Simulation summary

1. hexagonal ordered Mo0.4W0.6N [P-6m2, hexagonal]: r2SCAN atomic volume 10.2 Å³ per atom
2. rhombohedral InB4NP4 [R3m, rhombohedral]: r2SCAN E_f -0.37 eV per atom
3. hexagonal ZnCsSb [P-6m2, hexagonal]: GW (G0W0@HSE06) computed band-gap energy 1.33 eV
4. CaY3 [P-6m2]: r2SCAN (remark: doubtful) basal-plane resistivity due to electron-phonon scattering at 300 K 184.3 μΩ cm, phonon contribution to the c-axis resistivity at 300 K 424.9 μΩ cm, electron-phonon coupling parameter 0.409, mean free path of electrons at 300 K 1.790 nm
5. tetragonal CdPb4Se5 [I4/m, tetragonal]: BLYP E_f -0.58 eV per atom
6. cubic V3Zr [Fm-3m, cubic]: r2SCAN (remark: without LO-TO splitting) ω_max(Γ) 238 cm⁻¹
7. cubic GaCoIrSc [F-43m, cubic]: SevenNet-0 (machine-learned potential) E_f -0.66 eV per atom
8. tetragonal Hg4Cu3Au [P4/mmm, tetragonal], in the AuCu3Zn4 lattice: PBEsol density of states N(E) averaged over approximately E_F ± 0.2 eV 0.226 states/eV per atom
9. CsPbBr3 [R-3c]: r2SCAN atomic volume 41.0 Å³ per atom [experiment: CsPbBr3 (Pnma): volume 39.66 Å³/atom (293 K, diffraction)]
10. orthorhombic In2Rh [Cmc21, orthorhombic]: MACE-MPA-0 (machine-learned potential) atomic volume 22.9 Å³ per atom
11. monoclinic Al2Se5 [C2/m, monoclinic], uniaxial ε_[010] = -3%, ε_⊥ = 0: r²SCAN+D3(BJ) elastic strain energy 7.395 meV/atom, axial stress under uniaxial loading (tensile positive) -3.275 GPa
12. monoclinic SrTeO4 [P2/c, monoclinic]: r2SCAN atomic volume 14.6 Å³ per atom [experiment: SrTeO4 (Pbcn): volume 15.40 Å³/atom (295 K, diffraction)]
13. WPtCuZn [F-43m]: PET-OMAD-S (machine-learned potential) atomic volume 14.1 Å³ per atom
14. tetragonal SnCd3S4 [P4/mmm, tetragonal]: LDA atomic volume 19.9 Å³ per atom
15. rhombohedral InGeSb [R-3m, rhombohedral]: r2SCAN (remark: doubtful: two programs disagree under PBEsol; metallic, and in good metals electrons carry most of the heat; the lattice part leaves out scattering by electrons, so may be too high) mean κ_lat (T = 300 K) 8.348 W m-1 K-1, c-axis phonon thermal conductivity κ_ph at T = 300 K 7.801 W m-1 K-1
16. Nb4Ru3Mo2 [P-3m1]: r2SCAN atomic volume 16.0 Å³ per atom